Simulation summary

crystal	symmetry	lab value	method	cell volume per atom [A^3/atom]
CaTi$_{2}$Te$_{5}$	#12	-	r²SCAN	29.5
OsVO₄	I4₁md	-	r2SCAN+U	10.3
HfTaMoSe$_{6}$	#149	-	r2SCAN+rVV10	23.2
CoNi$_{4}$AsTe$_{2}$	#166	-	r²SCAN	15.2
Ca$_{3}$Cu$_{8}$O$_{11}$	#40	-	r2SCAN+U+rVV10	11.4
KCo$_{3}$Ru$_{4}$O$_{12}$	#2	-	r²SCAN	11.7
BiIn2Te4	I4/m	-	r2SCAN+rVV10	35.8
Ruddlesden–Popper Sr$_{3}$Ti$_{2}$O$_{7}$	-	volume = 12.92 Å³/atom (diffraction)	r2SCANh	12.8